Simulation summary

Q: What does DFT-r2SCAN give for ordered InP0.5As0.5 in Ima2, #46?
A: The mean atomic volume is 27 Å3/atom.

Q: What does PBE+D3(BJ) give for BiSb3Te6 in Pm, #6 (uniaxial strain ε = -3% along [010])?
A: The mean atomic volume is 32 Å3/atom.

Task: estimate the ADP (force field) result for ZrNb7 intermetallic in P2/m, #10.
Answer: mean atomic volume 18 Å3/atom

Task: estimate the DFT-PBE result for LaPt intermetallic in Cmcm, #63.
Answer: mean atomic volume 26 Å3/atom

Q: What does CHGNet 0.3.0 (machine-learned potential) give for CuPt-ordered In0.5Ga0.5As in R3m, #160?
A: The mean atomic volume is 27 Å3/atom.

Task: estimate the PBE+D3(BJ) result for Ti2CS2 in I4/mmm, #139 (under 4 GPa).
Answer: mean atomic volume 15 Å3/atom

Q: What does PET-MAD-S 1.6 (machine-learned potential) give for wurtzite zinc telluride (biaxially strained by +3% in the (0001) plane)?
A: The mean atomic volume is 30 Å3/atom.
As measured, unstrained ZnTe (P63mc) has a volume of 27.59 Å³/atom (diffraction).

Q: What does DFT-PBEsol give for aluminum nitride (biaxially strained by -1% in the (0001) plane)?
A: The mean atomic volume is 10 Å3/atom.
In the lab, unstrained AlN (P63mc) shows a volume of 10.43 Å³/atom (diffraction).

Task: estimate the DFT-r2SCAN result for Ba4Bi3 in I-43d (+0.75% biaxial strain in the (111) plane).
Answer: mean atomic volume 44 Å3/atom
When unstrained Ba4Bi3 (I-43d) is measured, the volume is 41.94 Å³/atom (diffraction).

Task: estimate the LDA+U result for Mg2CrMoO8 (magnesium chromium molybdenum oxide) in Amm2, #38 (uniaxial strain ε = -1.5% along [100]).
Answer: mean atomic volume 12 Å3/atom

Task: estimate the DFT-r2SCAN result for YSc2In2N5 in Immm.
Answer: mean atomic volume 13 Å3/atom

Task: estimate the DFT-PBEsol result for PdNi intermetallic in C2/m, #12.
Answer: mean atomic volume 13 Å3/atom

Task: estimate the DFT-PBEsol result for BaLiAgGeSe4 in I-4, #82 (uniaxial strain ε = +3% along [001]).
Answer: mean atomic volume 26 Å3/atom

Task: estimate the revPBE result for TaNbN (tantalum niobium nitride) in P3m1, #156.
Answer: mean atomic volume 14 Å3/atom

Task: estimate the DFT-PBE result for Er2Cr2Mn2Ge5 (erbium chromium manganese germanide) in C2/c, #15.
Answer: mean atomic volume 17 Å3/atom

Task: estimate the PET-OMAD-S (machine-learned potential) result for Sr2H2ClBr in P4mm (at 12 GPa).
Answer: mean atomic volume 16 Å3/atom